| Crystal | Symmetry | System | expt. | Theory | Net moment [μB per atom] |
|---|---|---|---|---|---|
| Pb2TiVO6 | P4/mmm | - | - | TPSS | 0.10 |
| rhombohedral NiAg | R3̄m | in the unit cell of NiCu | - | r2SCAN | 0.07 |
| rhombohedral LuBi₂FeO₆ | R3 | - | - | PBE | 0.50 |
| tetragonal Ca₂MnZnO₆ | P4/mmm | - | - | LDA | 0.17 |
| cubic cobalt ferrite (CoFe₂O₄) | Fd3̄m | at 20 GPa | CoFe2O4 (spinel, Fd-3m) at ambient pressure: saturation moment per atom = 0.529 μB | PBEsol | 0.71 |
| hexagonal PdFe | P6̄m2 | - | Fe0.5Pd0.5 (alloy, Fm-3m): saturation moment per atom = 1.586 μB | PBE | 1.57 |
| Y3Fe2In7 | R-3m | - | - | PBE | 0.40 |
| tetragonal MnPtCoPd | P4mm | in the unit cell of MnFeCoPd | - | PBEsol | 1.49 |